Formula; Symmetry; Case; Method; V/N [Å^3/atom]; experimental value
Cs2HfBr5I; I4mm; biaxially strained by -2% in the (110) plane; HSE06; 39.1; -
La8Sb3As2S3; C2/m; under uniaxial strain of -1% in the [001] direction; PBEsol; 28.9; -
ZrCuGa; P63/mmc; -; PET-OMat-S (machine-learned potential); 16.7; -
Y2PdGe6; Amm2; -; SevenNet-l3i5 (machine-learned potential); 20.4; -
HfAuB4; P6/mmm; -; MACE-MPA-0 (machine-learned potential); 10.2; -
AsSCl; P-1; -; rVV10; 24.5; -
In2AlN2As; P3m1; biaxially strained by +1% in the (0001) plane; PET-OMat-S (machine-learned potential); 18.2; -
Hf2MoWO10; Pm; biaxially strained by +1% in the (001) plane; MACE-MPA-0 (machine-learned potential); 13.7; -
germanium tetrabromide; I-42m; at 3 gigapascals; rVV10; 28.1; GeBr4 (P21/c) at ambient pressure: volume 34.68 Å³/atom (93 K, diffraction)
La3Cu; Imm2; -; PBEsol; 28.2; -
BaPb2Ag3O6; C2/m; -; SOGGA; 15.5; -
C4H4S2; P21; -; r2SCAN+D3(BJ)-ATM; 14.2; -
TiVSTe3; P3m1; -; r2SCAN+rVV10; 25.0; -
Ba6SiGeO2; P4/mmm; -; r2SCAN; 30.9; -
Mg2Sn5S5Se2; R3m; biaxially strained by -0.8% in the (10-10) plane; r2SCAN; 23.2; -
MnFe5Ni2; I4/mmm; -; PBEsol; 11.0; -
HfZr2VS8; C222; -; WC; 21.4; -
Sr2WO4; I4/mmm; +3% biaxial strain in the (100) plane; PBEsol; 14.4; -
LaNd2SnO; P4/mmm; +1% biaxial strain in the (001) plane; PET-OMat-S (machine-learned potential); 25.3; -
MnCu14Ge; P4/mmm; -; SevenNet-l3i5 (machine-learned potential); 12.3; -
C4H4O2; P-1; at 1 gigapascals; rVV10; 9.2; C4H4O2 (P-1) at ambient pressure: volume 9.67 Å³/atom (298 K, diffraction)
strontium indate; Ama2; biaxially strained by +1.5% in the (001) plane; PET-OMAD-S+D3(BJ) (machine-learned potential); 17.3; unstrained SrIn2O4 (Pnma): volume 13.10 Å³/atom (diffraction)
Sc2Co4SnGe; P4/nmm; -; r2SCAN+rVV10; 13.7; -
ordered Hf0.25Ti0.75O2; R-3m; -; r2SCAN; 9.6; -